{"compound": "TiIr2PdSi4", "space_group": "Pm", "system": "on the lattice of TiIr2NiSi4", "method": "DFT (PBEsol)", "density of states within about 0.2 eV of the Fermi level [states/eV per atom]": 0.402}
{"compound": "TaNbP₂", "space_group": "Imm2, no. 44", "system": "+0.5% equibiaxial strain in (010)", "method": "DFT-LDA", "longest distance from Nb to its first shell of neighbours [Å]": 2.516, "strain normal to the (010) plane [%]": -0.407}
{"compound": "MgZnO₂", "space_group": "Pmn2₁, no. 31", "method": "MACE-MPA-0+D3(BJ) (machine-learned potential)", "bulk modulus [GPa]": 134}
{"compound": "monoclinic HfO2", "space_group": "P21/c", "system": "-2% uniaxial strain along [010]", "method": "DFT (PBE)", "remark": "doubtful", "hole mass (harmonic mean over directions) [m_e]": 2.470}
{"compound": "Sn₅MgO₆", "space_group": "P4mm, no. 99", "system": "+1.5% equibiaxial strain in (001)", "method": "r2SCAN+D3(BJ)", "strain normal to the (001) plane [%]": -1.450}
{"compound": "Zn₂STe", "space_group": "R3m, no. 160", "method": "PET-OMat-S (machine-learned potential)", "lowest optical phonon at the zone centre (negative if imaginary) [cm⁻¹]": 45.33}
{"compound": "BaAlSi", "space_group": "P6̄m2, no. 187", "method": "r2SCAN meta-GGA", "volume [Å³/atom]": 27.8}
{"compound": "InGa₄As₅", "space_group": "I4̄m2, no. 119", "system": "-1% equibiaxial strain in (110)", "method": "DFT (PBEsol)", "energy relative to the unstrained cell [meV/atom]": 1.697, "mean in-plane stress, positive in tension [GPa]": -1.085}
{"compound": "hexagonal Mg2Ni", "space_group": "P6222", "method": "DFT (PBEsol)", "density of states within about 0.4 eV of the Fermi level [states/eV per atom]": 0.501}
{"compound": "Sr2TiSnO6", "space_group": "P4/mmm", "system": "at 4 GPa", "method": "revPBE", "computed smallest direct gap [eV]": 3.138}
{"compound": "LiCdB2", "space_group": "P-6m2", "system": "at 6 GPa", "method": "PET-OMAD-S (machine-learned potential)", "volume [Å³/atom]": 11.2}
{"compound": "fcc palladium", "method": "GFN1-xTB (tight binding)", "shear modulus (Hill average) [GPa]": 12.92, "Young's modulus (Hill average) [GPa]": 37.67, "elastic constant C11 [GPa]": 154.9, "elastic constant C12 [GPa]": 147.0, "elastic constant C44 [GPa]": 26.91, "Poisson's ratio (Hill average)": 0.458, "measured": "shear modulus = 43.44 GPa (fcc (A1)), Young's modulus = 123 GPa (fcc), C11 = 234.1 GPa (0 K, low-temperature limit), C12 = 176.1 GPa (0 K, adiabatic), C44 = 71.7 GPa (at room temperature, on a single crystal), Poisson's ratio = 0.39 (296 K, annealed)"}
{"compound": "GeBi₂Sb₂Te₇", "space_group": "P3m1, no. 156", "system": "(0001) in-plane biaxial strain of -2.4%, no out-of-plane cell relaxation", "method": "optB88-vdW", "computed smallest direct gap [eV]": 0.375}
{"compound": "LuYGa2O6", "space_group": "Imm2", "system": "on the lattice of LuYAl2O6", "method": "DFT (PBEsol)", "lowest optical phonon at the zone centre (negative if imaginary) [cm⁻¹]": -72.98, "mean electronic relative permittivity": 4.550, "long-wavelength refractive index (mean over directions)": 2.133}
{"compound": "AgInFe4O8", "space_group": "F-43m", "method": "MACE-MPA-0 (machine-learned potential)", "remark": "not the ground state; without LO-TO splitting", "top optical phonon [cm-1]": 578}
{"compound": "NaVS2", "space_group": "C2/m", "method": "MACE-MPA-0 (machine-learned potential)", "volume [Å³/atom]": 18.0, "measured": "NaVS2 (R3m): volume = 16.98 Å³/atom (diffraction)"}